DFT results

Calculations on the (100) facet of orthorhombic Cu3Al (No. 59) (8.5 Å film) with r2SCAN meta-GGA yield a work function of 4.85 eV. With DFT (PBEsol), we obtain for the (001) facet of rock salt scandium mononitride (20.1 Å film) a work function of 3.62 eV. With DFT (PBEsol), we obtain for the (001) facet of cubic iron (No. 225) (3.4 Å film) a work function of 4.87 eV. As measured, Fe (Im-3m) has a work function of 4.67 eV ((001) face). Calculations on the (0001) facet of hexagonal Pt2Si3 (No. 194) (6.0 Å film) with DFT (PBEsol) yield a work function of 4.27 eV. With MS2, we obtain for the (0001) surface of hcp Al (P63/mmc) (9.4 Å film) a work function of 4.00 eV. Experiment gives Al (Fm-3m) a work function of 4.28 eV (clean metal electrode). With DFT (PBE), we obtain for the (010) facet of monoclinic Pt2S2SeTe (No. 8) (7.5 Å film) a work function of 5.07 eV. Calculations on the (100) surface of CaNi2Si2 (I4/mmm) (8.0 Å film) with DFT (PBE) yield a work function of 4.09 eV. With DFT-LDA, we obtain for the (100) surface of Co2Sb (P4/nmm) (9.3 Å film) a work function of 4.56 eV. Calculations on the (100) facet of orthorhombic CoNiB2 (No. 31) (8.9 Å film) with r2SCAN+rVV10 yield a work function of 5.40 eV. With DFT (PBE), we obtain for a (001)-oriented film of nickel hydride (about 9 Å thick, with Co for the outermost Ni) a work function of 4.79 eV. With r2SCAN meta-GGA, we obtain for the (100) facet of tetragonal CaMnBi2 (No. 129) (4.5 Å film) (remark: not the ground state) a work function of 3.78 eV. With r2SCAN meta-GGA, we obtain for the (11-20) facet of rhombohedral NbSiC2 (No. 160) (9.6 Å film) a work function of 3.93 eV. With DFT-LDA, we obtain for the (110) facet of B2 cobalt aluminide (No. 221) (6.0 Å film) a work function of 4.98 eV. Calculations on a sheet of FeSe (P4/nmm) (3 layers) with DFT (PBE) (remark: doubtful) yield a work function of 4.33 eV. As measured, FeSe (P4/nmm) has a work function of 5.05 eV (on the (001) face, by laser photoemission, on a cleaved crystal). With DFT (PBE), we obtain for the (0001) surface of C40 VSi2 (P6422) (4.2 Å film) a work function of 4.32 eV. When VSi2 (P6422) is measured, the work function is 4.63 eV (photoemission in ultrahigh vacuum). Calculations on the (110) surface of VMn (Pm-3m) (4.0 Å film) with DFT (PBE) (remark: doubtful) yield a work function of 4.32 eV.